Calculations on tellurium incorporated on the sulfur sublattice (next to 3 Sn) in Sn3HfS2Se6 (Pm, monoclinic) (1 in 8) with r2SCAN (remark: doubtful: it includes the strain energy of another functional's geometry) yield a substitution energy E_sub of 0.6 eV.

With PET-OMAD-S (machine-learned potential), we obtain for boron incorporated on the carbon sublattice (next to 6 Ti) in titanium tantalum carbide Ti3TaC2 (R-3m, rhombohedral) (1 in 8) a substitution energy E_sub of 1.4 eV.

With SOGGA, we obtain for the (100) surface of Ba5Mg (C2/m) (20.5 Å film) (remark: doubtful: it includes the strain energy of another functional's geometry) a γ_surf of 0.4 J/m².

With SOGGA, we obtain for molybdenum incorporated on the tantalum sublattice in tantalum phosphide TaP (I41md, tetragonal) (1 in 18) a substitution energy E_sub of 0.6 eV.

With MS-PBEl, we obtain for the (11-20) face of magnesium nickel silicide Mg2NiSi (P63/mmc, hexagonal) (10.2 Å film) (remark: doubtful: it includes the strain energy of another functional's geometry) a γ_surf of 1.1 J/m².

Calculations on intermetallic Y6RhZn5 (010) (Cmmm, orthorhombic) (22.2 Å film) with HSE06 (remark: doubtful: it includes the strain energy of another functional's geometry) yield a γ_surf of 1.2 J/m².

With HSE06, we obtain for a neutral vacant germanium site in SiGe (P4122, tetragonal) (64-atom cell, Si-rich) (remark: doubtful: it includes the strain energy of another functional's geometry) a defect formation enthalpy ΔH_f of 3.8 eV.

With r2SCAN, we obtain for Sn substituting for Bi in Fr2AgBiI6 (Fm-3m) (1 in 4) (remark: doubtful) a substitution energy E_sub of 0.2 eV.

With HSE06, we obtain for copper incorporated on the silver sublattice in silver sulfide Ag2S3 (Fdd2, orthorhombic) (1 in 12) a calculated width of the largest electronic gap close to E_F of 2.085 eV and a calculated gap between the highest occupied and lowest unoccupied levels of 2.085 eV.

Calculations on BaSr2Ag3O6 (C2/m) with MACE-MPA-0 (machine-learned potential) yield a polycrystalline shear wave velocity of 2.530 km s⁻¹ and a θ_D from elastic constants of 332.4 K.

With LDA, we obtain for intermetallic Zr2CoNi (P21/m, monoclinic) a D(E) averaged from about 0.2 eV below to about 0.2 eV above E_F of 0.844 states/eV per atom.

With rMS-RPBEl, we obtain for the (101) surface of TaNb9 (P4/mmm) (12.8 Å film) a D(E) averaged from about 0.2 eV below to about 0.2 eV above E_F of 1.151 states/eV per atom.

With PET-OMAD-S (machine-learned potential), we obtain for Ba6Se5 (C2/m) an enthalpy of formation of -1.8 eV per atom.

With HSE06, we obtain for germanium incorporated on the indium sublattice (site 1 of 3) in scandium indium gallium nitride ScIn3GaN5 (Imm2, orthorhombic) (1 in 15) (remark: doubtful: it includes the strain energy of another functional's geometry) a substitution energy E_sub of -0.2 eV.

Calculations on cerium incorporated on the titanium sublattice in LiNbO3-type TiMgO3 (1 in 14) with N12 yield a calculated width of the largest electronic gap close to E_F of 2.011 eV and a calculated gap between the highest occupied and lowest unoccupied levels of 2.011 eV. Measurements on undoped TiMgO3 (geikielite, R-3) find a band gap of 3.7 eV.

Calculations on a neutral vacant tin site (next to 5 S and 1 Te) in a sheet of Sn2S3Te (36-atom cell, from the pure elements) with HSE06 (remark: doubtful: it includes the strain energy of another functional's geometry) yield a defect formation enthalpy ΔH_f of 2.3 eV.

Calculations on hafnium incorporated on the zirconium sublattice in intermetallic ZrNbAl4 (F-43m, cubic) (1 in 4) with HSE12 yield a D(E) averaged from about 0.4 eV below to about 0.4 eV above E_F of 0.312 states/eV per atom.

With HISS, we obtain for AcOH (R-3m, rhombohedral) a calculated width of the largest electronic gap close to E_F of 4.868 eV and a calculated gap between the highest occupied and lowest unoccupied levels of 4.868 eV.

Calculations on YRh2Ga2 (P4/nmm) with HSE06 yield a D(E) averaged from about 0.2 eV below to about 0.2 eV above E_F of 0.398 states/eV per atom.

Calculations on intermetallic Ti4MnCo5 (110) (P4/mmm, tetragonal) (8.3 Å film) with PBEsol yield a D(E) averaged from about 0.2 eV below to about 0.2 eV above E_F of 0.705 states/eV per atom, a spin polarization near E_F of 8.67 % and a largest local magnetic moment (spin contribution) of 3.372 μB.

Calculations on a (100) thin film of yttrium nickel antimonide YNi2Sb2 (about 9 Å thick (on the ordered crystal's own axes), with Pd for the outermost Ni) with HSE06 yield a work function of 4.4 eV.

Calculations on the (110) surface of CsRbTe3 (Cmc21) (6.8 Å film) with HSE12 yield a calculated minimum vertical band gap of 2.210 eV.

With PBEsol, we obtain for Ga5NP3As (11-20) (R3m, rhombohedral) (5.6 Å film) a γ_surf of 0.7 J/m².

Calculations on the (11-20) face of calcium lanthanum bismuth oxide Ca2LaBiO6 (R-3, rhombohedral) (12.0 Å film) with PBEsol yield an ionization potential of 5.6 eV.

With PBEsol, we obtain for intermetallic Ru3GaAl2 (010) (Cmmm, orthorhombic) (19.0 Å film) a work function of 4.8 eV.

Calculations on a 2D form of Mo2SSe2Te (Cm, monoclinic) (1 layer) with rVV10 (remark: doubtful) yield an EA of 3.8 eV.

Calculations on the (001) surface of LiInSi2O6 (C2/c) (5.1 Å film) with vdW-DF-C09 yield an EA of 4.9 eV.

With r2SCAN, we obtain for AgTeSe4 (110) (P2/c, monoclinic) (11.9 Å film) a D(E) averaged from about 0.2 eV below to about 0.2 eV above E_F of 0.401 states/eV per atom.

Calculations on Pd4Cu5 (I4/mmm) with SOGGA yield a D(E) averaged from about 0.2 eV below to about 0.2 eV above E_F of 0.564 states/eV per atom.

With r²SCAN+D3(BJ), we obtain for aluminum incorporated on the gallium sublattice in lithium zinc gallium selenide LiZn2GaSe4 (I-42m, tetragonal) (1 in 4) a substitution energy E_sub of -0.8 eV.

With HSE06, we obtain for the neutral carbon interstitial in intermetallic BaIr (P63/mmc, hexagonal) (32-atom cell, Ba-rich) (remark: doubtful: it includes the strain energy of another functional's geometry) a defect formation enthalpy ΔH_f of 1.0 eV.

With r2SCAN, we obtain for anti-rutile Ti2N an atomic volume of 12 Å^3/atom. Experimentally, it has a volume of 12.37 Å³/atom (diffraction).